Computed values

Task: estimate the DFT-PBEsol result for Ti4CN3 [Pmmm] (+1.5% biaxial strain in the (001) plane).
Answer: first-shell Ti bond distance (max.) 2.141 Å and strain perpendicular to the (001) plane -0.934 %

Task: estimate the DFT (LDA) result for hexagonal ZnTe [P6_3mc] (+1% uniaxial strain along [0001], other dimensions held).
Answer: total energy per atom referenced to zero strain 0.779 meV/atom and stress along the uniaxial loading direction (positive for tension) 0.881 GPa

Q: What does DFT-PBEsol give for orthorhombic Zn4CdO5 [Imm2] (on the lattice of MgZn4O5)?
A: The calculated smallest direct gap is 0.287 eV.

Q: What does DFT-PBE give for monoclinic Ga2YSc3N6 [Cm]?
A: The hole effective mass m_h* harmonically averaged over directions is 0.884 m_0.

Q: What does r2SCAN+D3(BJ) give for trigonal In4TeSeS2 [P3m1]?
A: The bulk modulus B is 27 GPa.

Task: estimate the DFT-PBE result for chalcopyrite LiInTe2 [I-42d].
Answer: a-axis lattice constant 6.525 Å, c-axis lattice parameter 12.80 Å, ρ_calc 4.593 g/cc and average nearest-neighbor distance ⟨d_NN⟩ 2.793 Å
In experiments on LiInTe2 (I-42d), a = 6.398, c = 12.46 Å and the density is 4.87 g/cm³ (tetragonal).

Task: estimate the MACE-MPA-0 (machine-learned potential) result for Nb3ZrO8 [I-42m] (-0.75% biaxial strain in the (110) plane).
Answer: mean atomic volume 11.4 A^3/atom

Q: What does WC give for cubic RhFe3 [Fm-3m] (remark: doubtful: it includes the strain energy of another functional's geometry)?
A: The ΔH_f is 0.03 eV atom⁻¹.

Task: estimate the GFN1-xTB (tight binding) result for tetragonal SnSi4Ge5 [I-4m2] (remark: doubtful: the gap is so narrow that the bands may be inverted).
Answer: electron effective mass m* 0.24 m_0

Q: What does DFT (r2SCAN) give for rhombohedral GeSb2Te4 [R-3m] (+2.4% biaxial strain in the (0001) plane, other dimensions held) (remark: doubtful)?
A: The density of states N(E) averaged over approximately E_F ± 0.2 eV is 0.328 states/eV per atom.

Task: estimate the DFT-PBEsol result for cubic Ti [Im-3m].
Answer: ρ_calc 4.811 g/cc, average nearest-neighbor distance ⟨d_NN⟩ 2.779 Å, a-axis lattice constant 3.209 Å and shortest interatomic distance involving Ti 2.779 Å
Measurements on it find a density of 4.35 g/cm³ (β (bcc)) and a = 3.32 Å (β, bcc, above 880 C).

Q: What does DFT-PBEsol give for Zr3GeO8 [P-43m]?
A: The arithmetic mean of the Voigt and Reuss shear moduli is 97.25 GPa, the E_VRH is 256.2 GPa, the Poisson's ratio from the Hill-averaged bulk and shear moduli is 0.317, the v_L (polycrystal) is 7.705 km/s and the transverse sound velocity v_t of the polycrystalline aggregate is 3.987 km/s.

Task: estimate the DFT-PBEsol result for rhombohedral Zn7S4Se3 [R3m] (R3m order with 43% unlike pairs).
Answer: mean atomic volume 20.5 A^3/atom

Q: What does PET-OMat-S+D3(BJ) (machine-learned potential) give for β-BiI (+2.25% uniaxial strain along [100])?
A: The mean atomic volume is 39.7 A^3/atom.
When unstrained BiI (C2/m) is measured, the volume is 39.78 Å³/atom (diffraction).

Task: estimate the DFT-PBE result for orthorhombic VTiO4 [Cmmm] (-1% uniaxial strain along [001]).
Answer: net magnetization 0.17 μ_B/atom

Q: What does DFT-PBEsol give for La2TeO6 [R-3]?
A: The calculated band gap is 3.43 eV.
When La2TeO6 (P212121) is measured, the band gap is 4.3 eV (powder, diffuse reflectance).

Q: What does DFT-PBE give for ZrNiGe2 [Immm]?
A: The density of states N(E) averaged over approximately E_F ± 0.2 eV is 0.563 states/eV per atom and the average Fermi velocity is 4.168 10⁵ m/s.

Q: What does PET-OMat-S (machine-learned potential) give for orthorhombic Si3C2Ge [Imm2] (-2% biaxial strain in the (001) plane)?
A: The total energy per atom referenced to zero strain is 8.860 meV/atom and the average in-plane stress (σ_xx + σ_yy)/2 (tensile > 0) is -5.361 GPa.

Q: What does PET-OMat-S (machine-learned potential) give for Ga3AlN2P2 [P3m1] (+1% biaxial strain in the (11-20) plane)?
A: The total energy per atom referenced to zero strain is 2.140 meV/atom and the average in-plane stress (σ_xx + σ_yy)/2 (tensile > 0) is 2.066 GPa.

Task: estimate the PBE+D3(BJ) result for trigonal As2InB3N6 [P3m1] (at 8 GPa).
Answer: density of states N(E) averaged over approximately E_F ± 0.4 eV 0.248 states/eV per atom

Task: estimate the DFT-PBE result for a freestanding sheet of Zr3SSe5.
Answer: E_vac − E_CBM 5.12 eV

Task: estimate the DFT-PBE result for hexagonal CrSb [P6_3/mmc] (on the lattice of TiSb) (remark: without LO-TO splitting).
Answer: maximum zone-center phonon frequency (no LO-TO splitting) 208 cm⁻¹

Q: What does AM05 give for CaMnC2O6 [R-3]?
A: The net magnetization is 0.50 μ_B/atom.

Q: What does DFT-PBE give for orthorhombic Ti2NbZrO8 [C222] (+2.4% biaxial strain in the (010) plane)?
A: The first-shell Zr bond distance (max.) is 2.110 Å and the strain perpendicular to the (010) plane is -3.137 %.